First-principles data

tetragonal ZnSnO2 in P4mm, no. 99 by PBE+D3(BJ) -> cell volume per atom 16.8 Å³/atom
cubic CeS in Fm-3m, no. 225 by PBEsol -> cell volume per atom 21.9 Å³/atom; vs measured: volume = 24.11 Å³/atom (diffraction)
orthorhombic TeSe3 in Cmmm, no. 65 by r2SCAN -> cell volume per atom 24.8 Å³/atom
monoclinic ordered Ba1.5Sr0.5OI2 in Cm, no. 8, under uniaxial strain of -2.4% in the [010] direction by MACE-MPA-0 (machine-learned potential) -> cell volume per atom 35.9 Å³/atom
orthorhombic LaAlO3 in Imma, no. 74 by PBE -> cell volume per atom 11.2 Å³/atom; vs measured: LaAlO3 (Pm-3m): volume = 11.08 Å³/atom (diffraction)
monoclinic V3Mn3Sn2 in Pm, no. 6 by PBEsol -> cell volume per atom 14.0 Å³/atom
BaSrTi2O6 in Fm-3m, +1.6% uniaxial strain along [001] by PBE -> cell volume per atom 12.8 Å³/atom
hexagonal Mg2SbS2 in P6_3/mmc, no. 194 by r2SCAN+D3(BJ) -> cell volume per atom 23.9 Å³/atom
W2MoReS8 in P3m1, -0.8% biaxial strain in the (0001) plane by PBE+D3(BJ) -> cell volume per atom 17.0 Å³/atom
zinc-blende ZnS by Stillinger-Weber (force field) -> cell volume per atom 19.7 Å³/atom; vs measured: volume = 19.09 Å³/atom (diffraction)
Pb6TeS2Se3 in Cm by PBEsol -> cell volume per atom 29.3 Å³/atom
hexagonal La2O3 in P-3m1, no. 164, (0001) plane strained biaxially by -1.6% by PET-OMat-S+D3(BJ) (machine-learned potential) -> cell volume per atom 16.0 Å³/atom; vs measured: unstrained La2O3 (Ia-3): volume = 18.62 Å³/atom (diffraction)